DFT results

DFT-PBEsol gives Ti4W (No. 87) an elastic constant C33 of 230.6 GPa, an elastic constant C44 of 52.01 GPa, a Poisson's ratio (Hill average) of 0.336, a longitudinal speed of sound in a polycrystal of 5.061 km/s, a transverse speed of sound in a polycrystal of 2.518 km/s and an elastic Debye temperature of 331.5 K. DFT-PBEsol gives chalcopyrite MgP2Si a volume of 21 Å³/atom. Experimentally, MgP2Si (I-42d) has a volume of 20.65 Å³/atom (diffraction).